Computed values

Formula & Symmetry & System & Method & Remark & Result & measured \\
\hline
ReSSe & P-6m2 & on the lattice of WSSe & PBE+D3(BJ) & - & average distance from each atom to its closest neighbor 2.454 Å; ⟨d⟩ from the Re site to its 6 NNs 2.471 Å & - \\
SnO2 & #154 & - & DFT-r2SCAN & - & formation enthalpy -1.4 eV/atom & SnO2 (P42/mnm): formation enthalpy -579 kJ/mol, or -2 eV/atom (298 K) \\
CsCl-type RhAl & - & - & DFT-PBEsol & - & formation enthalpy -1.1 eV/atom & formation enthalpy -212.7 kJ/mol (powder, direct synthesis calorimetry) \\
Ge2SnN4 & P21/m & - & DFT-PBE & - & atomic volume 14 Å3/atom & - \\
ordered AlP0.25As0.5Sb0.25 & #6 & - & PBE+D3(BJ) & doubtful: it includes the strain energy of another functional's geometry & formation enthalpy -0.3 eV/atom & - \\
K2SeBr6 & #225 & -1% uniaxial strain along [110] & MACE-MPA-0+D3(BJ) (machine-learned potential) & - & atomic volume 32 Å3/atom & unstrained K2SeBr6 (Fm-3m): volume 30.91 Å³/atom (diffraction) \\
Sr2HfPbO6 & #225 & - & DFT (LDA) & - & atomic volume 14 Å3/atom & - \\
In3Se2S & - & freestanding sheet & DFT-r2SCAN & doubtful & valence band maximum below the vacuum level 6.3 eV & - \\